- Hf5Si3N [P63/mcm]: r²SCAN volume 16 Å³/atom
- SrPtZn [Pnma, No. 62]: r²SCAN bulk modulus 73 GPa
- Cu2ZnSiTe4 [I-4, No. 82], temperature: 300: r²SCAN+rVV10 lattice thermal conductivity in its best direction at 300 K by the Boltzmann equation in r2SCAN 8.81 W/(m K), mean lattice thermal conductivity with one isotope of each element at 300 K by the Boltzmann equation in r2SCAN 8.89 W/(m K), share of the heat-carrying phonons' scattering that is by four-phonon collisions at 300 K by the Boltzmann equation in r2SCAN 14.5 %, free path beyond which half of the heat is carried at 300 K by the Boltzmann equation in r2SCAN 143.5 nm, lattice thermal conductivity along a at 300 K by the Boltzmann equation in r2SCAN 8.81 W/(m K), lattice thermal conductivity along b at 300 K by the Boltzmann equation in r2SCAN 8.81 W/(m K)
- LiAg3O4 [P-43n], (110) surface: r²SCAN work function 5.6 eV
- Ni2SbTe [P-6m2, No. 187]: r²SCAN+rVV10 formation energy -0.2 eV/atom
- GeV2O6 [P4_2/mnm, No. 136]: r²SCAN+U bulk modulus 262 GPa
- tetragonal barium molybdate: Boltzmann equation in r²SCAN share of the lattice thermal conductivity that is tunnelling between modes at 300 K by the Boltzmann equation in r2SCAN 8.97 %, ratio of the best direction's lattice thermal conductivity to the worst's at 300 K by the Boltzmann equation in r2SCAN 1.24, lattice thermal conductivity in its worst direction at 300 K by the Boltzmann equation in r2SCAN 2.22 W/(m K), mean width of the phonons, as a share of their frequency, at 300 K by the Boltzmann equation in r2SCAN 2.38 %, mean lattice thermal conductivity in r2SCAN at 300 K 2.57 W/(m K)
- perovskite lanthanum rhodate: r²SCANh computed band gap 1.7 eV; vs experimental value: band gap = 1.35 eV
- cubic zirconium nitride: r²SCAN, for the best-conducting or the mean polarisation energy of the lowest plasmon for the best-conducting or the mean polarisation 3.24 eV
- Ca5P8 [C2/m, No. 12]: r²SCAN density 2.54 g/cm³, energy above competing phases -43 meV/atom, cohesive energy 3.97 eV/atom
- Zr3AlO [Pm-3m, No. 221]: r²SCAN+rVV10 volume 17 Å³/atom
- Ni2FeSbO6(0001) surface [R3, No. 146]: r²SCAN surface energy 1.2 J/m2
- Rb2Te3 [Pnma, No. 62]: HSE06 lattice thermal conductivity along a at 300 K by the Boltzmann equation in HSE06 0.35 W/(m K), lattice thermal conductivity along b at 300 K by the Boltzmann equation in HSE06 0.34 W/(m K), lattice thermal conductivity along c at 300 K by the Boltzmann equation in HSE06 0.24 W/(m K), free path beyond which half of the heat is carried at 300 K by the Boltzmann equation in HSE06 5.6 nm, mean lattice thermal conductivity with one isotope of each element at 300 K by the Boltzmann equation in HSE06 0.31 W/(m K), share of the heat-carrying phonons' scattering that is by four-phonon collisions at 300 K by the Boltzmann equation in HSE06 15.9 %
- indium oxide [Pnma, No. 62]: an independent-particle absorption spectrum (r²SCAN+rVV10, shifted to HSE06's gap) computed height of the onset of absorption above the band gap 0.33 eV, birefringence at 589 nm 0.134, refractive index at 589 nm 2.43; vs experimental value: In2O3 (Ia-3): refractive index = 2.043 (single crystal, at 800 nm)
- NaGaS2 [I-42d, No. 122]: r²SCAN formation energy -1.1 eV/atom
- BaPt2SnBi [P2_1/m, No. 11]: r²SCAN width of the hyperbolic range of photon energy 0.00 eV, chroma C* 13, lightness L* 78, redness a* 0.00, yellowness b* 13, least plasma energy over polarisations 2.24 eV
- Li2Ca2Si5O13 [P-1, No. 2]: r²SCAN lattice thermal conductivity in its best direction at 300 K by the Boltzmann equation in r2SCAN 2.48 W/(m K)
- Ba2(O2)F2 [C2/m, No. 12]: r²SCAN shear modulus 30 GPa, Young's modulus 78 GPa
- K2GeP2 [Ibam]: HSE06 computed least direct gap 2.16 eV
- Ti3SiN2 [P63/mmc], (10-12) surface: r²SCAN work function 3.5 eV
- MgPdF6 [R-3, No. 148]: r²SCAN volume 12 Å³/atom; vs experimental value: volume = 12.06 Å³/atom (diffraction)
- CaPbO3 [Pnma]: PBE0 electronic permittivity 4.77, lowest optical vibration at Γ -5 cm⁻¹, highest vibration at Γ, with the longitudinal shift 651 cm⁻¹
- Cu3SiSe4(001) surface [I-42m, No. 121]: r²SCAN work function 5.5 eV
- C16 Zr2Ni, spin-orbit: if heavy: anisotropic Eliashberg theory in r²SCAN superconducting temperature by anisotropic Eliashberg theory in r2SCAN, with any correction for spin-orbit coupling 5.2 K